DFT results

Q: What does r²SCAN+rVV10 give for SnCN₂ (R3̄m)?
A: The density ρ is 4.13 g cm⁻³, the energy above the convex hull of competing phases is 241 meV atom⁻¹ and the E_coh is 4.97 eV per atom.

Task: estimate the r²SCAN+rVV10 result for Al₃ScC₃ (P6₃/mmc).
Answer: net spin moment 0.00 μB per atom

Q: What does r²SCAN+D4 give for As₂Se₂S (C2/m)?
A: The ΔEf is -0.13 eV per atom.

Task: estimate the r2SCAN result for Ni₇Sr₁₄O₂₇ (P321).
Answer: K0 112 GPa

Q: What does HSE06 give for Mg₅CuO₆ (C2/m)?
A: The calculated band gap is 3.63 eV.

Task: estimate the HSE06 result for cadmium(II) fluoride (P4₂/mnm).
Answer: V/N 15.5 Å³/atom
As measured, CdF2 (Fm-3m) has a volume of 13.03 Å³/atom (diffraction).

Q: What does r2SCAN give for Zr4N3 (C2/m)?
A: The Wulff shape elongation is 1, the particle flatness (Wulff model) is 1.03, the area fraction of the dominant facet family in the Wulff shape is 63 %, the Wulff-shape surface energy Σγ_hkl A_hkl/ΣA_hkl is 1.67 J m-2, the 5 nm particle formation energy is -1.497 eV per atom and the sphericity of the Wulff shape is 0.83.

Task: estimate the r2SCAN result for a (100)-oriented monazite neodymium vanadate surface.
Answer: E_surf 0.61 J m-2